Formula	Symmetry	Case	Method	Remark	Result	measured
ordered Cs₀.₅Li₀.₅Cl(001)	No. 129	9.4-Å-thick slab	PET-OMAD-S (machine-learned potential)	-	surface formation energy 0.08 J/m2	-
Hf2PdCu2	P4/mbm	Cd substituting for Pd, 1 in 6	OFR2	doubtful: it includes the strain energy of another functional's geometry	substitutional energy 0.90 eV	-
Cu1 O3 Y1(010)	No. 57	12.1-Å-thick slab	SCAN+rVV10	-	theoretical bandgap 0.76 eV	-
Al3 Fe4 Mn1	No. 123	-	DFT-PBEsol	-	volume per atom 11.2 Å^3/atom	-
Cs2 F6 Fe1 Rb1(110)	No. 225	9.7-Å-thick slab	HISS	-	magnetic moment 0.50 μB per atom	-
PuO2	Fm-3m	Cl substituting for O, 1 in 16	DFT-PBEsol	-	lattice parameter a 5.404 Å; average bond length at the dopant site (4 nearest neighbors) 2.487 Å; change in average atomic volume 5.103 %	-
Al2B4AsP3Sb2	Cm	-	DFT-HSE06	-	ΔH_f -0.07 eV atom⁻¹	-
Pt1 S3 Se1 Zr1	No. 156	Cl incorporated on the S sublattice (site 3 of 3), 1 of 12 replaced	r2SCAN+D3(BJ)	-	lattice parameter a 3.628 Å; lattice constant c 11.29 Å; average bond length at the dopant site (3 nearest neighbors) 2.670 Å; change in average atomic volume 0.153 %	-
CrI3	R-3	-	DFT (LDA)	-	magnetic moment 0.75 μB per atom	saturation moment per atom = 0.75 μB (SQUID magnetometry)
Fe1 Ge2 Y1	No. 166	-	DFT-PBEsol	not the ground state	C12 80.26 GPa; C13 63.31 GPa; C33 143.6 GPa; C44 68.28 GPa; largest atomic spin magnetic moment 0.733 μ_B; Poisson's ratio from the Hill-averaged bulk and shear moduli 0.326	-
Ag1 Pt2 Zn2	-	(100) slab, ca. 7 Å thick, in the ordered crystal's own setting, outermost Pt sites occupied by Rh	DFT-r2SCAN	-	WF 4.49 eV	-
Co1 Cu8(001)	No. 139	7.1-Å-thick slab	vdW-DF-C09	doubtful	WF 4.52 eV	-
C6 Si5 W1	No. 3	N incorporated on the C sublattice (next to 3 Si and 1 W), 1 of 12 replaced	r2SCAN+SOC	-	electronic DOS in a window of about ±0.4 eV centered on the Fermi energy 0.386 states/eV per atom	-
Ge1 Pd1 Pt1(100)	No. 119	7.9-Å-thick slab	DFT-r2SCAN	-	average nearest-neighbor distance 2.481 Å; z_max − z_min of the slab's atomic positions 6.132 Å; minimum nearest-neighbour distance 2.432 Å	-
Ta8Nb2C5	P-1	-	r2SCAN+SOC	-	electronic DOS in a window of about ±0.4 eV centered on the Fermi energy 0.248 states/eV per atom	-
ordered GeS₀.₅Te₀.₅	No. 160	Bi incorporated on the Te sublattice, 25% Bi substitution	DFT-PBEsol	-	lattice parameter a 3.968 Å; lattice constant c 19.57 Å; average bond length at the dopant site (6 nearest neighbors) 2.907 Å; change in average atomic volume -0.811 %	-
Al3 Ni1 Pt1 Ru1	No. 99	Pb incorporated on the Pt sublattice, 1 of 4 replaced	WC	-	electronic DOS in a window of about ±0.4 eV centered on the Fermi energy 0.376 states/eV per atom	-
CaY2ZrP4	P2/m	Nb substituting for Zr, 1 in 4	HISS	-	electronic DOS in a window of about ±0.4 eV centered on the Fermi energy 0.108 states/eV per atom	-
Li1 O8 W2 Y1	No. 13	Pb incorporated on the Li sublattice, 1 of 4 replaced	DFT-HSE06	-	theoretical widest DOS gap near the Fermi level E_F 3.240 eV; theoretical highest occupied to lowest unoccupied eigenvalue gap 0.000 eV; net spin magnetization integrated over the cell 1 μ_B; largest atomic spin magnetic moment 0.186 μ_B	-
Ba2 Ir1 O6(110)	No. 225	11.4-Å-thick slab	DFT-PBEsol	-	electronic DOS in a window of about ±0.2 eV centered on the Fermi energy 0.685 states/eV per atom	-
C2 Sc3	No. 164	S incorporated on the C sublattice, 1 of 14 replaced	sX-LDA	-	electronic DOS in a window of about ±0.4 eV centered on the Fermi energy 0.365 states/eV per atom	-
Hg1 O2 Rb2(110)	No. 139	11.6-Å-thick slab	DFT-r2SCAN	-	electron affinity χ 1.39 eV	-
As1 Ba2(100)	No. 139	9.8-Å-thick slab	DFT-PBEsol	-	electronic DOS in a window of about ±0.2 eV centered on the Fermi energy 0.680 states/eV per atom	-
Mg1 P1 Sr3	No. 221	Sb incorporated on the P sublattice, 1 of 8 replaced	DFT-HSE06	-	substitutional energy 1.00 eV	-
Hf2 S8 Ta1 Zr1	No. 10	neutral S vacancy (site 4 of 4), 24 atoms per supercell	DFT-r2SCAN	-	electronic DOS in a window of about ±0.4 eV centered on the Fermi energy 0.216 states/eV per atom	-
C1 S2 Sc4 Se1	No. 139	-	DFT (LDA)	-	volume per atom 16.2 Å^3/atom	-
As2 Nb3 P1	No. 44	-	DFT-r2SCAN	-	ΔH_f -0.90 eV atom⁻¹	-
Au2 Ba1 Sb1 Sn1(100)	No. 119	9.4-Å-thick slab	DFT (LDA)	-	theoretical bandgap 0.00 eV	-
Ca2PtAu	Amm2	(010) surface, 5.8 Å film	DFT-HSE06	doubtful: it includes the strain energy of another functional's geometry	surface formation energy 0.92 J/m2	-
I5 In4 Tl1(100)	No. 71	7.2-Å-thick slab	MACE-MPA-0 (machine-learned potential)	-	surface formation energy 0.13 J/m2	-
Mo3 S6 Se2 V1	No. 156	neutral Mo vacancy (site 2 of 3), 36-atom supercell, referenced to the pure elements	MACE-MPA-0 (machine-learned potential)	doubtful: it includes the strain energy of another functional's geometry	defect formation enthalpy ΔH_f 4.55 eV	-
Ga3 Ti2 Zn1	No. 10	-	DFT-HSE06	-	theoretical bandgap 0.00 eV	-